First-principles data

LDA run on MnTe in P63/mmc finished: bulk modulus = 52 GPa [experiment: MnTe (F-43m): bulk modulus 37 GPa (film, from Brillouin-scattering elastic constants)]
PBEsol run on rhombohedral Cl4IK5 in R-3m, rhombohedral finished: bulk modulus = 17 GPa
PBEsol run on orthorhombic B4W in Immm, orthorhombic finished: bulk modulus = 302 GPa [experiment: B4W (hexagonal hP10, P63/mmc): bulk modulus 262.5 GPa (single crystal, 295 K, single-crystal X-ray diffraction under pressure to 54 GPa)]
SevenNet-0 (machine-learned potential) run on monoclinic Hf2N6NbTi3 in Cm, monoclinic finished: bulk modulus = 277 GPa
PET-OMat-S (machine-learned potential) run on tetragonal CoCuLi2O4 in I-4m2, tetragonal finished: bulk modulus = 114 GPa
SevenNet-0 (machine-learned potential) run on monoclinic AlGaInN3 in Cm, monoclinic finished: bulk modulus = 165 GPa
rigid-ion Morse (force field) run on rhombohedral Mn2O6TiZr in R3, rhombohedral finished: bulk modulus = 139 GPa
PBE run on monoclinic LiPSe2 in Cc, monoclinic finished: bulk modulus = 19 GPa
PET-OMat-S (machine-learned potential) run on Cr2Te3 in R-3 finished: bulk modulus = 34 GPa
MACE-MPA-0 (machine-learned potential) run on cubic KSb2 in Fd-3m, cubic, in the unit cell of KBi2 finished: bulk modulus = 17 GPa
MACE-MPA-0+D3(BJ) (machine-learned potential) run on monoclinic GaLuO3 in Cm, monoclinic (remark: doubtful: the cells may differ in a second way, such as a distortion that only some of them made, so their differences needn't come from the stated change) finished: bulk modulus = 175 GPa
PET-OMat-S (machine-learned potential) run on monoclinic HgPbTe4Zn2 in Cm, monoclinic finished: bulk modulus = 23 GPa
PET-OMAD-S (machine-learned potential) run on tetragonal HgKNaTe2 in P-4m2, tetragonal finished: bulk modulus = 24 GPa
MACE-MPA-0 (machine-learned potential) run on LaScB2Se6 in R-3 finished: bulk modulus = 51 GPa
SevenNet-0 (machine-learned potential) run on rhombohedral BiGaIn2Se6 in R3, rhombohedral finished: bulk modulus = 48 GPa
MACE-MPA-0 (machine-learned potential) run on rhombohedral CuNi2O6Te in R3, rhombohedral finished: bulk modulus = 167 GPa
PBEsol run on trigonal HgS2Zn in P3m1, trigonal finished: bulk modulus = 66 GPa
PET-OMat-S (machine-learned potential) run on tetragonal Be12Hf in I4/mmm, tetragonal finished: bulk modulus = 121 GPa
PBEsol run on trigonal GaN3ScY in P3m1, trigonal finished: bulk modulus = 196 GPa
PBE run on trigonal Al3NP2 in P3m1, trigonal finished: bulk modulus = 97 GPa
rVV10 run on diamond cubic Si finished: bulk modulus = 87 GPa [experiment: bulk modulus 97.83 GPa (diamond, single crystal, from stiffness constants)]
SevenNet-0 (machine-learned potential) run on orthorhombic Cl2INaO2 in Cmcm, orthorhombic finished: bulk modulus = 11 GPa
PET-OMat-S (machine-learned potential) run on orthorhombic MoNbO8V2 in Cmmm, orthorhombic (remark: doubtful: it relaxed to a cell whose proportions differ from the given one's by over 8%) finished: bulk modulus = 194 GPa
vdW-DF-cx run on hexagonal InP in P-6m2, hexagonal finished: bulk modulus = 64 GPa [experiment: InP (F-43m): bulk modulus 72.5 GPa]